Calculated properties

Formula & Symmetry & Case & Functional & Remark & Result & experimental value \\
\hline
Ge2SnSiO8 & Immm & - & PBEsol & - & reciprocal of the direction-averaged inverse hole effective mass 1.322 m_e; excess enthalpy over a mechanical mixture of Cmmm GeSiO4 and Cmmm GeSnO4 33.20 meV per atom & - \\
GaTe & - & sheet & PBE & - & IP 5.08 eV & - \\
ZB AsGa & - & - & PBE+D3 & - & mean atomic volume 23.6 Å3/atom & volume = 22.59 Å³/atom (diffraction) \\
Sb4Se3Te3 & - & S substitutional on Te (site 3 of 3) in a sheet, 1 of 6 replaced & PET-OMat-S (machine-learned potential) & - & substitution energy -0.05 eV & - \\
SnSiGe2 & C2/m & (001) surface, 21.3 Å film, hydrogen-capped & PBE & - & nucleus-to-nucleus film thickness excluding hydrogen atoms 20.82 Å; smallest separation between two non-hydrogen atoms 2.417 Å & - \\
Mg2O3Zn & Immm & neutral vacancy on the Zn sublattice, 30-site supercell & PBE & - & total magnetic moment per cell 1.974 μ_B; maximum local spin moment 0.161 μ_B & - \\
Ta2WTiSi4 & Pmm2 & - & PBE & - & electronic DOS in a window of about ±0.4 eV centered on the Fermi energy 0.492 states/eV per atom & - \\
Ba2O7Ta2 & Imma & neutral interstitial Cu, 44-site supercell & TPSS & - & computed max. energy gap near EF 1.612 eV; computed HOMO-LUMO energy gap ΔEHL 0.000 eV & - \\
zinc-blende CdTe & - & (110) surface plane, 6.9 Å thick layer & PBE & - & IP 5.20 eV & ionisation energy = 5.78 eV ((110) face) \\
SnGe7 & Pmm2 & neutral Ge-on-Sn antisite, 32-atom cell, Sn-rich & PBE & - & ΔEf -0.14 eV & - \\
CeSn3 & - & (111) film, ~8 Å thick, outermost Ce replaced by La & r2SCAN & - & net magnetic moment μ 0.10 μB/atom & - \\
4H(b)-Se2Ta & - & sheet, 1 layer thick & PBE+D3(BJ) & doubtful & cleavage energy 0.69 J/m2 & - \\
schiavinatoite (BNbO4) & - & (110) surface plane, 6.7 Å thick layer & PBE & - & electron affinity (EA) 5.15 eV & - \\
GeSiSn & P3m1 & neutral Sn antisite on the Si site (next to 4 Sn), relative to the pure elements, supercell of 24 atoms & TPSS & doubtful: it includes the strain energy of another functional's geometry & ΔEf 0.26 eV & - \\
CGeSi2 & Pmn2_1 & (100) surface plane, 8.6 Å thick layer & WC & doubtful: it includes the strain energy of another functional's geometry & γ_surf 1.25 J/m2 & - \\
Al2Ga2N3P & P3m1 & neutral P antisite on the N site (site 2 of 3), relative to the pure elements, supercell of 32 atoms & MACE-MPA-0 (machine-learned potential) & - & ΔEf 2.55 eV & - \\